DFT results

Ba2SeH2 [P-3m1]
functional: DD-r²SCANH
calculated Eg^dir: 4.168 eV

ordered Ba0.25Sr0.75ClBr [I4mm]
functional: r2SCAN meta-GGA
calculated Eg^dir: 4.886 eV

Si2CN4 [Aea2], +1.5% shear strain between [001] and [100]
functional: GGA-PBEsol
calculated Eg^dir: 4.324 eV

Ba6SnS8 [Fm-3m]
functional: RS-DDH
calculated Eg^dir: 2.498 eV

NaAg3SiSe4 [P-43m]
functional: GGA-PBEsol
calculated Eg^dir: 0.547 eV

Mg2Sn2Se3Te [Cm], -1% biaxial strain in the (100) plane
functional: CAM-B3LYP
calculated Eg^dir: 3.101 eV

In2Ga3BAs6 [Pmm2]
functional: BEEF-vdW
remark: doubtful: the gap is so narrow that the bands may be crossed or inverted
calculated Eg^dir: 0.035 eV

alpha-Zn2V2O7 [C2/c], +1.5% shear strain between [010] and [100]
functional: HISS
calculated Eg^dir: 4.796 eV

marcasite-type RuTe2
functional: HSE06 hybrid DFT
calculated Eg^dir: 1.875 eV

ordered ZnS0.5Se0.25Te0.25 [R3m]
functional: r²SCAN0
calculated Eg^dir: 2.252 eV

CdSiP2 [I-42d]
functional: HISS
calculated Eg^dir: 2.274 eV
experimental value: smallest direct gap 2.65 eV (chalcopyrite, 293 K, thermoreflectance)

ordered K1.5Na0.5Mo0.5W0.5O4 [P3m1], -0.5% uniaxial deformation along [11-20]
functional: GGA-PBEsol
calculated Eg^dir: 4.633 eV

Sb4O2S2TeSe [Cm], -1% uniaxial deformation along [010]
functional: r²SCAN+D3(BJ)+SOC
calculated Eg^dir: 0.803 eV

arsenopyrite-type IrN2, +0.75% uniaxial deformation along [100]
functional: DFT-LDA
calculated Eg^dir: 0.982 eV

AsSI [P3m1], in the SbSI lattice
functional: GW (G₀W₀@r²SCAN)
calculated Eg^dir: 2.191 eV

ordered AlP0.5Sb0.5 [R3m], (10-10)-plane biaxial strain: -3%
functional: CAM-B3LYP
calculated Eg^dir: 3.489 eV

Ag2CdSe4 [I41/a], at 8 GPa
functional: HSE06 hybrid DFT
calculated Eg^dir: 1.256 eV

BeCd3S4 [P-43m], (001)-plane biaxial strain: +1%
functional: HSE06 hybrid DFT
calculated Eg^dir: 2.728 eV

3R-GaSe, +1.5% shear, axes [11-20] and [1-100]
functional: HISS
calculated Eg^dir: 2.283 eV
experimental value: unstrained GaSe (R3m): band gap 2.1 eV (Photoluminescence)

Al2SSeTe [Cm]
functional: mTASK
calculated Eg^dir: 2.944 eV

SnHgZn3S3Te2 [Cm]
functional: HSE06 hybrid DFT
calculated Eg^dir: 1.818 eV

Ga6P3SbAs2 [Cm]
functional: PBEsol+D3(BJ)
calculated Eg^dir: 0.244 eV

B8 BeSe
functional: M11
calculated Eg^dir: 7.533 eV
experimental value: BeSe (zincblende, F-43m): smallest direct gap 5.5 eV (direct gap at zone centre)

Rb2HfFBr5 [I4mm]
functional: DD-RSH-CAM
calculated Eg^dir: 6.174 eV

In5GaP5As [P3m1]
functional: revM06
calculated Eg^dir: 2.373 eV

ordered AlAs0.25Sb0.75 [P-4m2], +2% uniaxial deformation along [100]
functional: RS-DDH
calculated Eg^dir: 1.289 eV

K2SrCd2S4 [C2/m], in the K2SrZn2S4 lattice
functional: GGA-PBEsol
calculated Eg^dir: 1.697 eV

BVO4 [I41/amd], on the lattice of BTaO4
functional: TASK
calculated Eg^dir: 1.134 eV

ordered Ba2Si0.5Ge0.5 [R-3m]
functional: HLE17
calculated Eg^dir: 0.444 eV

Ga2SeTe2 [Imm2]
functional: HSE06 hybrid DFT
calculated Eg^dir: 1.959 eV
experimental value: Ga2SeTe2 (defect zincblende with ordered vacancy planes, F-43m): band gap 1.22 eV (optical transmission and reflectance)

GaAl7N8 [Cmmm], +2% biaxial strain in the (001) plane, other dimensions held
functional: HSE06 hybrid DFT
calculated Eg^dir: 4.774 eV

Ba2MgSe2I2 [I4/mmm], in the Ba2MgS2I2 lattice
functional: DD-RSH-CAM+SOC
calculated Eg^dir: 3.464 eV